| crystal | space group | method | cell parameter a [Å] | lattice constant b [Å] | c-axis lattice parameter [Å] | theoretical density [g/cm³] | mean distance to the closest neighbouring atom [Å] | experiment |
|---|---|---|---|---|---|---|---|---|
| HfAs2 | Pnma | r2SCAN meta-GGA | 6.796 | 3.689 | 8.961 | 9.707 | 2.702 | a = 6.768, b = 3.672, c = 8.934 Å (powder X-ray diffraction, on the paper's own axes) |